Computed values

compound & symmetry & system & measured & theory & remark & result \\
\hline
ilmenite-type NaMgCl$_{3}$ & - & - & - & r2SCAN meta-GGA & - & maximum polar LO phonon wavenumber 363 cm-1 \\
CsCl-type RhZn & - & - & - & r2SCAN meta-GGA & - & ω$_{p}$ 7.3 eV; rms Fermi velocity √⟨v_F²⟩ 0.78 ×10⁶ m/s; total DOS at the Fermi level (both spins) 0.45 per eV per atom; Eliashberg coupling constant λ 0.21; electron-phonon coupling parameter for transport 0.22; phonon energy ħω where cumulative λ$_{tr}$(ω) reaches λ$_{tr}$/2 14 meV \\
double perovskite Ba$_{2}$ErRuO$_{6}$ & - & evaluated at temperature T = 600 K & - & r2SCAN meta-GGA & - & median MFP of heat-carrying phonons 8.2 nm; thermal-conductivity-weighted median phonon group velocity 2.8 km/s; median lifetime of heat-carrying phonons 4.0 ps \\
Ge7Si25 & P1 & - & - & r2SCAN meta-GGA & - & vibrational frequency with the highest IR intensity 181 cm-1; maximum IR mode intensity 1.13 km/mol; total intensity of the IR-active modes 14.8 km/mol; maximum polar LO phonon wavenumber 506 cm-1 \\
CdInSbTe & R3m & electrons & - & r2SCAN+SOC & The undoped crystal's own electrons and holes change the coefficient by 10 μV/K or more up to 10¹⁸ per cm³ at 900 K, and the second set's often at heavier doping and lower temperature too. Those values hang on the gap, and on giving electrons and holes the same relaxation time. r2SCAN usually makes a gap too narrow. HSE06 gives these bands a gap of 0.55 eV & peak τ-scaled power factor σS²/τ at 300 K 0.71 ×10¹⁰ W/(m K² s); peak τ-scaled power factor σS²/τ at 600 K 2.8 ×10¹⁰ W/(m K² s); peak τ-scaled power factor σS²/τ at 900 K 9.4 ×10¹⁰ W/(m K² s) \\
BaCaGaF$_{7}$ & P2/c & - & - & r2SCAN meta-GGA & - & ε$_{s}$ 8.9 \\
tantalum disulphide & R-3m & - & TaS2 (phase not stated): cohesive energy 5.87 eV per atom & r2SCAN+rVV10 & - & DOS at the Fermi level (SOC included) 0.49 per eV per atom; cohesive energy including spin-orbit coupling 5.84 eV per atom \\
SrMg$_{3}$Si$_{2}$ & C2/m & - & - & HSE06+SOC & - & intrinsic carrier concentration at 300 K 1.7e+21 cm⁻³; intrinsic carrier concentration at 600 K 1.7e+21 cm⁻³; intrinsic carrier concentration at 900 K 1.7e+21 cm⁻³ \\
Mg$_{2}$Sn$_{2}$As$_{3}$P & C2 & - & - & r2SCAN+rVV10 & - & vib. free energy (50 K) 34 meV per atom; vib. free energy (100 K) 30 meV per atom; vib. free energy (200 K) 12 meV per atom; vib. free energy (298 K) -18 meV per atom; vib. free energy (600 K) -149 meV per atom; vib. free energy (1000 K) -382 meV per atom \\
HfPdAs & P-62m & - & - & r2SCAN meta-GGA & - & superconducting gap parameter Δ 0.72 meV; relative variation of the superconducting energy gap Δ 46 %; London penetration depth λ$_{L}$ 98 nm; coherence length 50 nm; renormalized Sommerfeld coefficient γ$_{0}$(1 + λ$_{ep}$) 6.3 mJ/(K² mol of formula units); total DOS at the Fermi level (both spins) 0.49 per eV per atom \\
Y$_{3}$Si$_{3}$O$_{10}$F & P2$_{1}$/c & - & - & r2SCAN meta-GGA & - & vibrational frequency with the highest IR intensity 896 cm-1; maximum IR mode intensity 964 km/mol; total intensity of the IR-active modes 12984 km/mol; maximum polar LO phonon wavenumber 1078 cm-1 \\
CdInAsS & R3m & - & - & HSE06+SOC & - & intrinsic Seebeck coefficient at 600 K -414 μV K⁻¹; intrinsic Seebeck coefficient at 900 K -298 μV K⁻¹ \\
YF3 & P-3c1 & - & - & r2SCAN meta-GGA & - & rms vibrational amplitude of yttrium along a single axis at T = 0 K 0.036 angstrom; rms vibrational amplitude of fluorine along a single axis at T = 0 K 0.061 angstrom \\
Cu(C4H4N2)(SCN) & P21 & - & - & r2SCAN and r2SCAN+rVV10 & - & refractive index for light polarized at θ = 73° from z and φ = 0° from x 1.712; refractive index for light polarized at θ = 17° from z and φ = 180° from x 1.924; refractive index for light polarized along the b axis 2.182 \\
cobalt triphosphide skutterudite & - & - & - & r2SCAN meta-GGA & - & mean vibrational frequency 336 cm-1; Debye temperature Θ$_{D}$ based on the mean phonon frequency ⟨ω⟩ 644 K; largest frequency gap in the phonon band structure 0 cm-1; zero-point energy (ZPE) 62.4 meV per atom; constant-volume specific heat (Cv, 298 K) 0.525 J/(g K) \\
ZrPdGe & Pnma & mobile holes (h⁺) & - & r2SCAN+SOC & The undoped crystal's own electrons and holes change the coefficient by 10 μV/K or more up to 10²⁰ per cm³ at 300 K, up to 10²¹ at 600 K and up to 10²¹ at 900 K, and the second set's often at heavier doping and lower temperature too. Those values, of which some even have their sign reversed, hang on the overlap, and on giving electrons and holes the same relaxation time. HSE06 gives these bands no gap & thermoelectric power at 900 K and a carrier density of 1e+18 cm⁻³ -23 μV K⁻¹; thermoelectric power at 900 K and a carrier density of 1e+19 cm⁻³ -22 μV K⁻¹; thermoelectric power at 900 K and a carrier density of 1e+20 cm⁻³ -11 μV K⁻¹; thermoelectric power at 900 K and a carrier density of 1e+21 cm⁻³ 67 μV K⁻¹ \\
Mg2PN3 & Cmc21 & electrons & - & HSE06+SOC & - & peak τ-scaled power factor σS²/τ at 300 K 11 ×10¹⁰ W/(m K² s); peak τ-scaled power factor σS²/τ at 600 K 38 ×10¹⁰ W/(m K² s); peak τ-scaled power factor σS²/τ at 900 K 67 ×10¹⁰ W/(m K² s) \\
CdCl2-type cobalt dichloride & - & evaluated at temperature T = 600 K & - & r2SCAN+U+rVV10 & - & 100 × F$_{cubic}$/F$_{harmonic}$ at classical thermal displacements 28; % of heat-carrying phonon scattering from 4ph processes 14; percent of lattice heat conduction due to interband phonon tunneling 7 \\
CaTi$_{2}$O$_{5}$ & Pbam & - & - & r2SCAN meta-GGA & - & average vibrational frequency of the calcium atoms 198 cm-1; average vibrational frequency of the titanium atoms 325 cm-1; average vibrational frequency of the oxygen atoms 434 cm-1 \\
hcp scandium & P6$_{3}$/mmc & - & highest zone-centre phonon 230.5 cm⁻¹ (inelastic neutron scattering) & r2SCAN meta-GGA & without LO-TO splitting & highest phonon wavenumber at q = 0 (without LO–TO splitting) 189 cm-1 \\
Er$_{2}$Mo$_{2}$C$_{3}$ & C2/m & - & - & r2SCAN meta-GGA & - & minimum Mo–C interatomic distance 2.05 angstrom; minimum Er–C interatomic distance 2.41 angstrom \\
tin hexathiohypodiphosphate & P2$_{1}$/c & evaluated at temperature T = 300 K & - & r2SCAN meta-GGA & - & phonon frequency below which 50% of the heat is carried for a grain size of 100 nm 30 cm-1; phonon frequency below which 90% of the heat is carried for a grain size of 100 nm 156 cm-1 \\
Sr$_{3}$Al$_{2}$WO$_{9}$ & P-3m1 & electron carriers & - & r2SCAN+SOC & - & peak τ-scaled power factor σS²/τ at 300 K 19 ×10¹⁰ W/(m K² s); peak τ-scaled power factor σS²/τ at 600 K 36 ×10¹⁰ W/(m K² s); peak τ-scaled power factor σS²/τ at 900 K 41 ×10¹⁰ W/(m K² s) \\
Cu$_{2}$BeSnTe$_{4}$ & I-4 & evaluated at temperature T = 600 K & - & r2SCAN+rVV10 & - & phononic part of the thermal conductivity for heat flow along the crystallographic a axis 4.3 W/mK; lattice thermal conductivity κ$_{l}$ in the b direction 4.3 W/mK; κ$_{L}$ along c 3.6 W/mK \\
CdH$_{10}$C$_{8}$O$_{12}$ & P-1 & electron carriers & - & HSE06+SOC & - & peak τ-scaled power factor σS²/τ at 300 K 11 ×10¹⁰ W/(m K² s); peak τ-scaled power factor σS²/τ at 600 K 14 ×10¹⁰ W/(m K² s); peak τ-scaled power factor σS²/τ at 900 K 15 ×10¹⁰ W/(m K² s) \\
MgCdZn$_{2}$Se$_{4}$ & I-42m & - & - & r2SCAN+rVV10 and r2SCAN & - & electron–LO-phonon coupling constant α$_{e}$ 0.480; electron-polaron binding energy E$_{b}$ 15 meV; conduction-band polaron mass 0.16 m0; Fröhlich coupling constant α for holes 1.06; polaron binding energy for holes 33 meV; effective LO phonon energy ħω_LO 30 meV \\
β-bismuth orthoarsenate & - & - & refractive index 2.2 (tetrarooseveltite, scheelite type, at 589 nm, mean index) & HSE06 hybrid DFT & - & electronic contribution to the dielectric constant 4.70; optical index n 2.17; birefringence Δn 0.035; normal-incidence reflectance below the band gap 0.136; electronic contribution to the polarizability 10.0 Å³ per formula unit \\
La$_{2}$OS$_{2}$ & Cmc2$_{1}$ & evaluated at temperature T = 600 K & - & r2SCAN meta-GGA & - & phononic part of the thermal conductivity for heat flow along the crystallographic a axis 1.7 W/mK; lattice thermal conductivity κ$_{l}$ in the b direction 0.81 W/mK; κ$_{L}$ along c 1.1 W/mK \\
Ba2Y3Si2O8F5 & Pba2 & - & - & r2SCAN meta-GGA & - & rms vibrational amplitude of barium along a single axis at T = 0 K 0.038 angstrom; rms vibrational amplitude of yttrium along a single axis at T = 0 K 0.035 angstrom; rms vibrational amplitude of silicon along a single axis at T = 0 K 0.041 angstrom; rms vibrational amplitude of oxygen along a single axis at T = 0 K 0.058 angstrom; rms vibrational amplitude of fluorine along a single axis at T = 0 K 0.066 angstrom \\
BaCr$_{2}$O$_{4}$ & Pmmn & evaluated at temperature T = 300 K & - & r2SCAN+U & - & phonon frequency below which 50% of the heat is carried for a grain size of 100 nm 176 cm-1; phonon frequency below which 90% of the heat is carried for a grain size of 100 nm 295 cm-1 \\
half-Heusler MgCuBi & - & mobile holes (h⁺) & - & HSE06+SOC & - & thermoelectric power at 600 K and a carrier density of 1e+18 cm⁻³ -5 μV K⁻¹; thermoelectric power at 600 K and a carrier density of 1e+19 cm⁻³ -5 μV K⁻¹; thermoelectric power at 600 K and a carrier density of 1e+20 cm⁻³ -5 μV K⁻¹; thermoelectric power at 600 K and a carrier density of 1e+21 cm⁻³ -1 μV K⁻¹ \\
BiSnBS$_{4}$ & P2$_{1}$ & electron carriers & - & r2SCAN+SOC & - & thermoelectric power at 300 K and a carrier density of 1e+18 cm⁻³ -664 μV K⁻¹; thermoelectric power at 300 K and a carrier density of 1e+19 cm⁻³ -466 μV K⁻¹; thermoelectric power at 300 K and a carrier density of 1e+20 cm⁻³ -271 μV K⁻¹; thermoelectric power at 300 K and a carrier density of 1e+21 cm⁻³ -98 μV K⁻¹ \\